DFT results

- tantalum(IV) oxide (space group I41/amd): WC energy of formation -2.81 eV per atom
- ordered Mg0.5Zn0.5O (space group R-3m), -3% strain along [0001], no Poisson relaxation: DFT (PBEsol) lowest optical phonon at the zone centre (negative if imaginary) 185.3 cm⁻¹, mean electronic relative permittivity 3.971
- ordered Cd0.5Zn0.5S (space group P-4m2): DFT-LDA shear modulus (Hill average) 26.24 GPa, Young's modulus (Hill average) 70.71 GPa, elastic constant C11 118.9 GPa, elastic constant C12 43.03 GPa, elastic constant C13 67.52 GPa
- γ-Ca2SiO4 (space group Pnma), +2.4% biaxial strain in the (010) plane, other dimensions held: rigid-ion Morse (force field) energy relative to the unstrained cell 10.02 meV/atom, mean in-plane stress, positive in tension 4.529 GPa
- fcc nickel: DFT (PBEsol) elastic constant C12 183.2 GPa, elastic constant C44 148.8 GPa, largest spin moment on one atom 0.653 μB, Poisson's ratio (Hill average) 0.296, longitudinal speed of sound in a polycrystal 6.282 km/s, transverse speed of sound in a polycrystal 3.383 km/s [measured: C12 152 GPa (single crystal, 298 K), C44 125 GPa (cubic, single crystal, 298 K), ordered moment 0.62 μB (for Ni, neutron scattering), Poisson's ratio 0.3 (annealed), longitudinal speed of sound 6.04 km/s (polycrystal, 295 K), transverse speed of sound 3000 m/s (298 K)]
- In (space group I4/mmm): DFT (r2SCAN) density 7.155 g/cm³, mean distance to the nearest neighbour 3.266 Å, lattice constant a 3.892 Å, lattice constant c 3.518 Å, mean distance from the In site to its 14 nearest neighbours 3.481 Å [measured: density 7.31 g/cm³ (face-centred tetragonal, 293 K), a = 3.253, c = 4.946 Å (tetragonal)]
- Co1 Ru1 Sb2 Si2 (space group R3m), under biaxial strain of -1% in the (0001) plane: DFT (PBEsol) strain normal to the (0001) plane 1.918 %
- hafnium germanate (space group P-421m), under biaxial strain of -1.2% in the (001) plane: DFT (PBEsol) hole mass (harmonic mean over directions) 1.856 m_e, energy relative to the unstrained cell 4.003 meV/atom, mean in-plane stress, positive in tension -4.625 GPa
- Pd1 Pt1 Se1 Te1 (space group Pmm2): SevenNet-0 (machine-learned potential) volume 24.4 Å³ per atom
- C2 Ga2 P1 (space group I4/mmm): MACE-MPA-0 (machine-learned potential) (remark: doubtful: it relaxed to a cell whose proportions differ from the given one's by over 8%; without LO-TO splitting) top optical phonon 773 cm⁻¹
- Ca1 Co2 O12 Si4 (space group C2): DFT (r2SCAN) volume 11.2 Å³ per atom
- Ge1 O8 Zr3 (space group R-3m): SevenNet-0 (machine-learned potential) volume 10.9 Å³ per atom [measured: Ge1 O8 Zr3 (I-42m): volume 10.91 Å³/atom (diffraction)]